{"compound": "TiMoReSe6", "space_group": "Cm", "system": "-2.4% biaxial strain in the (010) plane", "method": "rev-vdW-DF2", "calculated E_gap [eV]": 0.0}
{"compound": "Y2CuAgSe4", "space_group": "Pm", "system": "+1.2% biaxial strain in the (001) plane", "method": "DFT (PBEsol)", "calculated E_gap [eV]": 1.1}
{"compound": "ordered Ta0.25Nb0.75B", "space_group": "Pm-3m", "system": "+1.6% uniaxial strain along [110], other dimensions held", "method": "DFT (PBEsol)", "calculated E_gap [eV]": 0.0}
{"compound": "Cu2Ag7", "space_group": "P-31m", "system": "at 6 GPa", "method": "r2SCAN+D4", "calculated E_gap [eV]": 0.0}
{"compound": "As4Se5", "space_group": "P21/m", "system": "on the lattice of As4S5", "method": "HSE12s", "calculated E_gap [eV]": 1.9}
{"compound": "PbCd4Se5", "space_group": "Imm2", "system": "-4.5% uniaxial strain along [001]", "method": "DFT (PBEsol)", "calculated E_gap [eV]": 1.2}
{"compound": "MgMnO2", "space_group": "P21/m", "system": "+0.75% shear strain between [100] and [010]", "method": "HSEsol", "calculated E_gap [eV]": 3.7}
{"compound": "Rb2TeO2F4", "space_group": "I4/m", "system": "-0.75% uniaxial strain along [100]", "method": "DFT (PBEsol)", "calculated E_gap [eV]": 3.2}
{"compound": "USSe", "space_group": "Pnma", "method": "hybrid DFT (HSE06)", "remark": "doubtful", "calculated E_gap [eV]": 0.2}
{"compound": "SrCaZnP2", "space_group": "Cmc21", "system": "-2% biaxial strain in the (001) plane", "method": "PBEsol0", "calculated E_gap [eV]": 2.2}
{"compound": "Pu2Rh2In", "space_group": "P4/mbm", "method": "PBEsol+SOC", "calculated E_gap [eV]": 0.0}
{"compound": "Ti3NbO8", "space_group": "Cmmm", "method": "DFT-LDA", "calculated E_gap [eV]": 0.0}
{"compound": "C10H4N2S2", "space_group": "P-1", "system": "+0.5% biaxial strain in the (010) plane", "method": "DFT-LDA", "calculated E_gap [eV]": 1.9}
{"compound": "Mg4RhAu", "space_group": "Cmmm", "method": "hybrid DFT (HSE06)", "calculated E_gap [eV]": 0.0}
{"compound": "CH4N2Se", "space_group": "P4/nmm", "system": "at 2 GPa", "method": "GW (G0W0 from r2SCAN)", "calculated E_gap [eV]": 6.4}
{"compound": "N", "space_group": "R-3c", "system": "+3.6% shear strain between [1-100] and [11-20]", "method": "GW (G0W0 from r2SCAN)", "calculated E_gap [eV]": 13.5, "experimental value": "N2 (Pa-3): optical gap = 8.5 eV (film, 6 K, VUV absorption)"}
{"compound": "CdMg7S6Se2", "space_group": "P3m1", "method": "hybrid DFT (HSE06)", "calculated E_gap [eV]": 3.4}
{"compound": "SrCu6F8", "space_group": "R-3", "method": "MGGAC", "calculated E_gap [eV]": 0.6}
{"compound": "NiRu2Cu5", "space_group": "Pmmm", "method": "DFT (PBEsol)", "calculated E_gap [eV]": 0.0}
{"compound": "Pb2ZnS2Se", "space_group": "Cmc21", "system": "-0.5% biaxial strain in the (001) plane", "method": "hybrid DFT (HSE06)", "calculated E_gap [eV]": 1.6}
{"compound": "Pb6CdSnSe8", "space_group": "P2/m", "system": "on the lattice of Pb6CdSnS8", "method": "hybrid DFT (HSE06)", "calculated E_gap [eV]": 0.0}
{"compound": "TaS2 (tantalum disulfide)", "space_group": "R-3m", "method": "DFT-LDA", "calculated E_gap [eV]": 0.0}
{"compound": "La3SnN2", "space_group": "I4/mmm", "system": "at 2 GPa", "method": "hybrid DFT (HSE06)", "calculated E_gap [eV]": 0.0}
{"compound": "Mg2GaVO6", "space_group": "R3", "method": "DSH", "calculated E_gap [eV]": 4.5}
{"compound": "Cs2InH5", "space_group": "P4/mmm", "system": "-1% uniaxial strain along [110]", "method": "mTASK", "remark": "doubtful: the differences between the cells may be largely numerical noise or rounding", "calculated E_gap [eV]": 4.8}
{"compound": "Y9Al3SO2", "space_group": "P-3m1", "system": "+1.5% uniaxial strain along [0001]", "method": "DFT-LDA", "calculated E_gap [eV]": 0.0}
{"compound": "SrS4", "space_group": "C2/c", "method": "hybrid DFT (HSE06)", "calculated E_gap [eV]": 0.0}
{"compound": "SrCuSe2", "space_group": "P4/mmm", "method": "hybrid DFT (HSE06)", "calculated E_gap [eV]": 0.0}
{"compound": "UPt4B", "space_group": "P6/mmm", "system": "+1% biaxial strain in the (11-20) plane", "method": "PBEsol+SOC", "calculated E_gap [eV]": 0.0}
{"compound": "Ti6C", "space_group": "P-31m", "system": "on the lattice of Sc6C", "method": "DFT (r2SCAN)", "calculated E_gap [eV]": 0.0}
{"compound": "Mn3Co2PtNi2", "space_group": "Fmmm", "method": "hybrid DFT (HSE06)", "remark": "doubtful: the cell isn't fully relaxed", "calculated E_gap [eV]": 0.0}
{"compound": "C10H6Al2F4N4", "space_group": "C2/m", "method": "HSE06+D3", "calculated E_gap [eV]": 4.9}